Computed values

orthorhombic ordered Ta0.5Nb0.5WSe4 [#25], neutral Se vacancy (V(Se)) (site 1 of 4), supercell size: 24 atoms, reference: pure elements
functional: LDA
remark: doubtful: it includes the strain energy of another functional's geometry
formation energy: 2.64 eV

hexagonal tungsten(IV) sulfide [#194], isolated sheet, 3 layers thick
functional: LDA
ionization potential: 5.30 eV
expt.: WS2 (R3m): ionisation energy 5.74 eV (film, 1 layer)

aluminium arsenide, slab cut parallel to the (11-20) plane, t ≈ 9 Å, outermost As atoms replaced with P
functional: PBE
density of states within about 0.2 eV of the Fermi level: 0.281 states/eV per atom

Fe5Ni2 [C2/m], (100) surface, 4.1 Å film
functional: MACE-MPA-0 (machine-learned potential)
surface energy: 2.11 J/m²

(10-10)-oriented wurtzite zinc monosulfide surface [#186], 13.1 Å thick film
functional: PBE
electron affinity: 3.64 eV
expt.: ZnS (zincblende, F-43m): electron affinity 3.9 eV

AuBr [P42/ncm], sheet, 5 layers
functional: LDA
calculated band gap: 1.39 eV

cubic LiAg2Zn [#225]
functional: SevenNet-0 (machine-learned potential)
volume: 16.0 Å³ per atom

(110)-oriented B3 aluminium antimonide surface, 11.0 Å thick film
functional: SCAN
calculated smallest direct gap: 1.394 eV
expt.: bulk AlSb (F-43m): smallest direct gap 2.3 eV

SnS2, neutral S-on-Sn antisite in a sheet, 36-atom cell
functional: PBE
height between the outermost atoms: 2.950 Å
mean outward shift of the defect site's first shell of neighbours: -0.114 Å
largest shift of a host atom: 0.119 Å

B2 FeCo [Pm-3m]
functional: PBEsol
remark: doubtful
density of states within about 0.4 eV of the Fermi level: 0.739 states/eV per atom
spin polarisation near the Fermi level: -56.93 %

TaAs2 [C2/m], (100) surface, 8.1 Å film
functional: r²SCAN
work function: 4.78 eV

TaMn2 Laves phase
functional: PET-OMat-S (machine-learned potential)
volume: 13.1 Å³ per atom
expt.: volume 13.26 Å³/atom (diffraction)

rhombohedral dibismuth tritelluride [#166], isolated sheet, 1-layer
functional: PBEsol+D3(BJ)
electron affinity: 4.40 eV
expt.: Bi2Te3 (R-3m): electron affinity 5.2 eV

tetragonal TiCuAl2 [#123]
functional: PET-MAD-S 1.6 (machine-learned potential)
volume: 14.4 Å³ per atom

(11-20)-oriented rhombohedral ordered Zr0.5Ti0.5Ge surface [#166], 7.6 Å thick film
functional: LDA
work function: 4.61 eV

vacancy-ordered double perovskite dicesium tin hexaiodide, Ti dopant on a Sn site (Ti(Sn)), site fraction 1/4
functional: HSE06
calculated widest gap near the Fermi level: 1.142 eV
calculated gap between filled and empty levels: 1.142 eV

trigonal Pt3SSe5 [#156], neutral interstitial O (O(i)), cell size N_atoms = 36
functional: LDA
density of states within about 0.4 eV of the Fermi level: 0.224 states/eV per atom

trigonal InBNAs [#156]
functional: PBEsol
volume: 14.8 Å³ per atom

orthorhombic CaTi2O4 [#63]
functional: PBE
formation energy: -2.96 eV per atom

(0001)-oriented rhombohedral AgCu3O2 surface [#166], 9.4 Å thick film
functional: PBE
mean distance to the nearest neighbour: 1.926 Å
distance between the film's outermost nuclei: 8.114 Å
shortest distance between two atoms: 1.826 Å

perovskite barium metastannate
functional: LDA
shear modulus (Hill average): 105.0 GPa
Young's modulus (Hill average): 260.4 GPa
elastic constant C11: 308.6 GPa
elastic constant C12: 95.57 GPa
elastic constant C44: 104.1 GPa
Poisson's ratio (Hill average): 0.239
expt.: shear modulus 99.9 GPa (ceramic, 298 K, 95% dense), Young's modulus 244 GPa (cubic, ceramic, 298 K, about 95% dense), Poisson's ratio 0.22 (cubic, ceramic)

tetragonal ordered AlSb0.8As0.2 [#82]
functional: PBE
formation energy: -0.22 eV per atom

(110)-oriented orthorhombic NaSi2N3 surface [#36], 14.3 Å thick film
functional: PBE
electron affinity: 1.19 eV

NaLiH4N2 [Fdd2], (010) surface, 8.4 Å film
functional: PBE
remark: doubtful: it includes the strain energy of another functional's geometry
surface energy: 0.18 J/m²

(110)-oriented zincblende aluminum monophosphide surface [#216], 15.5 Å thick film
functional: PBEsol
mean distance to the nearest neighbour: 2.348 Å
distance between the film's outermost nuclei: 13.91 Å
shortest distance between two atoms: 2.320 Å

trigonal ordered MoSe0.25Te1.75 [#156], neutral Te vacancy (V(Te)) (site 6 of 7), supercell size: 36 atoms, reference: pure elements
functional: SevenNet-l3i5 (machine-learned potential)
remark: doubtful: it includes the strain energy of another functional's geometry
formation energy: 1.83 eV

(110)-oriented chalcopyrite-type copper indium ditelluride surface, 6.5 Å thick film
functional: PBE
calculated band gap: 0.20 eV
expt.: bulk CuInTe2 (I-42d): band gap 0.96 eV

BaMn2P2 [I4/mmm], As substituting for P, 1 in 10
functional: HSE06
net spin moment of the cell: 24.14 μB
largest spin moment on one atom: 2.877 μB

(11-20)-oriented trigonal PtSeTe surface [#156], 11.8 Å thick film
functional: PBE
work function: 4.94 eV

SnSeTe, I dopant on a Se site (I(Se)) in a sheet, 8.33% I doping
functional: PBEsol
remark: doubtful
work function: 5.30 eV

FeSb2 [Pnnm], (010) surface, 16.1 Å film
functional: SevenNet-l3i5 (machine-learned potential)
surface energy: 0.71 J/m²

monoclinic KLaTi2O6 [#8]
functional: PBE
lattice constant a: 5.606 Å
lattice constant b: 5.586 Å
lattice constant c: 7.860 Å